Simulation summary

Task: estimate the vdW-DF-cx result for orthorhombic CrSmO3 (remark: in its own antiferromagnetic order; 4f moments left out).
Answer: net moment 0.00 μB per atom

In the lab, Cu2GeS3 (Cc) shows a longitudinal speed of sound of 5.66 km/s (298 K, ultrasonic) and a Debye temperature of 254 K (300 K).
Task: estimate the rVV10 result for monoclinic Cu2GeS3.
Answer: longitudinal speed of sound 5.15 km/s, transverse speed of sound 2.71 km/s and Debye temperature 333 K

In experiments on YbB6 (Pm-3m), a = 4.147 Å (single crystal, nominal composition, not analysed).
Q: What does DFT (r2SCAN) give for YbB6 (space group Pm-3m)?
A: The lattice constant a is 4.106 Å.

Task: estimate the B3LYP result for PbAlO4B (space group Pnma).
Answer: isotropic shear modulus 47.6 GPa, isotropic Young's modulus 118 GPa, isotropic Poisson's ratio 0.242, elastic constant C11 76.4 GPa, elastic constant C12 32.7 GPa and elastic constant C13 71.9 GPa

When Hf3N4 (I-43d) is measured, the bulk modulus is 227 GPa (cubic (c-Hf3N4)).
Task: estimate the DFT (r2SCAN) result for cubic Hf3N4 (space group I-43d).
Answer: bulk modulus 216 GPa

As measured, RbCoF3 (Pm-3m) has a = 4.127 Å.
Task: estimate the optB86b-vdW result for RbCoF3 (space group Pm-3m).
Answer: lattice constant a 4.120 Å

Measurements on CdSiO3 (P21/c) find a band gap of 5.1 eV (powder, 10 K, synchrotron UV-VUV luminescence excitation edge).
Q: What does r2SCAN0 give for CdSiO3 (space group P21/c)?
A: The calculated band gap is 5.63 eV.

Task: estimate the r2SCAN+U result for cubic CoKF3.
Answer: energy of formation -2.69 eV per atom

As measured, SnS2 (P-3m1) has an electronic permittivity of 5.7 (along c, infrared reflectivity).
Task: estimate the DFT (r2SCAN) result for 2H-SnS2.
Answer: electronic permittivity 6.13

When MgCO3 (R-3c) is measured, the cohesive energy is 2725 kJ/mol (standard enthalpy of atomisation).
Q: What does DFT (r2SCAN) give for calcite-type MgCO3?
A: The cohesive energy is 5.78 eV per atom.

When Ga5Y3O12 (Ia-3d) is measured, the band gap is 6.6 eV (garnet, 298 K).
Task: estimate the LAK result for Ga5Y3O12 garnet (geometry: r2SCAN).
Answer: calculated band gap 4.52 eV

Measurements on Sn2P2Se6 (P21/c) find a = 6.81, b = 7.679, c = 11.706 Å (diffraction structure determination, on the paper's own axes).
Q: What does r2SCAN0 give for Sn2P2Se6 (space group P2_1/c)?
A: The lattice constant a is 6.855 Å, the lattice constant b is 7.947 Å, the lattice constant c is 12.037 Å and the cell angle β is 124.29 degrees.

As measured, Sc2ZnS4 (Fd-3m) has a band gap of 2.1 eV (powder, 300 K, optical).
Task: estimate the r2SCAN with spin-orbit coupling result for Sc2ZnS4 (space group Fd-3m) (geometry: r2SCAN).
Answer: calculated least direct gap 0.90 eV

In experiments on TiBr2 (P-3m1), a = 3.629, c = 6.492 Å (CdI2 type).
Q: What does r2SCAN0 give for TiBr2 (space group P-3m1)?
A: The lattice constant a is 3.910 Å and the lattice constant c is 6.493 Å.

Q: What does DFT-LDA give for ZrRb2F6 (space group P-3m1) (remark: the highest polar mode's)?
A: The TO phonon at Γ is 515 cm⁻¹.

Q: What does DD-r2SCANH with spin-orbit coupling give for rhombohedral CsGeBr3 (space group R3m) (on the r2SCAN+rVV10 structure)?
A: The calculated band gap is 2.00 eV.

As measured, BiPdLa (F-43m) has a band gap of 0.05 eV (polycrystal, Arrhenius slope of high-temperature resistivity).
Q: What does hybrid DFT (HSE06) give for half-Heusler BiPdLa?
A: The calculated band gap is 0.47 eV.

Experimentally, ErFeO3 (Pnma) has a volume of 11.15 Å³/atom (diffraction).
Q: What does revPBE give for ErFeO3 (space group Pnma)?
A: The volume is 11.5 Å³ per atom.

Experimentally, Cu2SrO2 (I41/amd) has a band gap of 3.3 eV (298 K).
Task: estimate the hybrid DFT (HSE06) result for Cu2SrO2 (space group I4_1/amd) (geometry: r2SCAN).
Answer: calculated band gap 3.17 eV

Task: estimate the LAK result for Cs2In2Te6O16 (space group P-1).
Answer: lattice constant a 5.882 Å, lattice constant b 7.838 Å, lattice constant c 11.472 Å, cell angle α 79.92 degrees, cell angle β 89.34 degrees and cell angle γ 69.46 degrees

Q: What does r2SCAN+rVV10 give for BaMn2As2 (space group I4/mmm)?
A: The energy of formation is -1.00 eV per atom.

Task: estimate the r2SCANh result for EuLiPSe4 (space group Ama2) (remark: in its own antiferromagnetic order).
Answer: net moment 0.00 μB per atom

Experiment gives Bi4Si3O12 (I-43d) a volume of 14.28 Å³/atom (diffraction).
Task: estimate the MS2 result for eulytine (Bi4Si3O12).
Answer: volume 14.3 Å³ per atom

Experimentally, FeI2 (P-3m1) has a = 4.04, c = 6.74 Å (CdI2 type).
Q: What does BLYP give for FeI2 (space group P-3m1) (remark: it relaxed far from the starting structure)?
A: The lattice constant a is 4.165 Å and the lattice constant c is 11.446 Å.